Calculated properties

compound, symmetry, theory, remark, result, measured
LiCaP, Pnma, r²SCANh, -, mean atomic volume 19 Å^3/atom, -
V2O5, C2/m, r2SCAN meta-GGA, -, density ρ 3.38 g/cm3; cohesive energy (E_coh) 5.83 eV atom⁻¹, "V2O5 (Pmmn): cohesive energy = 5.6292 eV per atom (0 K); V2O5 (orthorhombic, Pmmn): density = 3.35 g/cm³ (theoretical density)"
Na2PtS2, Cmc21, r²SCANh, -, calculated Eg 2.1 eV, -
Na₂CoGeO₄, Pc, r2SCAN meta-GGA, the magnetic order is undecided, site magnetic moment (max.) 2.43 Bohr magnetons; saturation magnetization 0.33 T; min(E_non-FM) − EFM 0.0 meV per magnetic atom, "Na2CoGeO4 (phase not stated): ordered moment = 3 μB (for Co, 1.2 K)"
NH₄NiBr₃, I4/mcm, r2SCAN meta-GGA, -, density ρ 3.90 g/cm3; formation energy with respect to competing phases 44 meV/atom; cohesive energy (E_coh) 3.11 eV atom⁻¹, -
Na₂BeSiO₄, I-4, r2SCAN meta-GGA, -, density ρ 2.91 g/cm3; formation energy with respect to competing phases 10 meV/atom; cohesive energy (E_coh) 5.42 eV atom⁻¹, -
RhVO4, Pmmn, r2SCAN meta-GGA, -, heat of formation -1.8 eV atom⁻¹, -
CsLuO₂, P-3m1, HSE06 hybrid DFT, -, net spin moment 0.0 Bohr magnetons per atom, -
Cu(OH)F, P2₁, r²SCAN+rVV10, -, mean atomic volume 9 Å^3/atom, Cu(OH)F (P21/c): volume = 9.87 Å³/atom (diffraction)
Rb₂SrSnTe₄, I-42m, r²SCAN+rVV10, -, heat of formation -1.1 eV atom⁻¹, -
Ba₂FePtO₆, R-3m, r2SCAN meta-GGA, -, mean atomic volume 14 Å^3/atom, -
Li5PS, P63/mmc, r²SCAN+rVV10, -, net spin moment 0.0 Bohr magnetons per atom, -
MnVSiO₅, Cc, r²SCAN+U, -, heat of formation -2.6 eV atom⁻¹, -
LiBO₂, Pna2₁, r2SCAN meta-GGA, -, mean atomic volume 7 Å^3/atom, LiBO2 (P21/c): volume = 9.26 Å³/atom (diffraction)
BaGeH3, C2/m, an optimally tuned hybrid (PBE-based), -, tuned short-range Hartree–Fock exchange fraction 32.4 %; quadratic spread of the Wannier function used to tune the functional 3.53 Å², -
CsSrInSe₃, Cmcm, r²SCAN+rVV10, -, mean atomic volume 35 Å^3/atom, -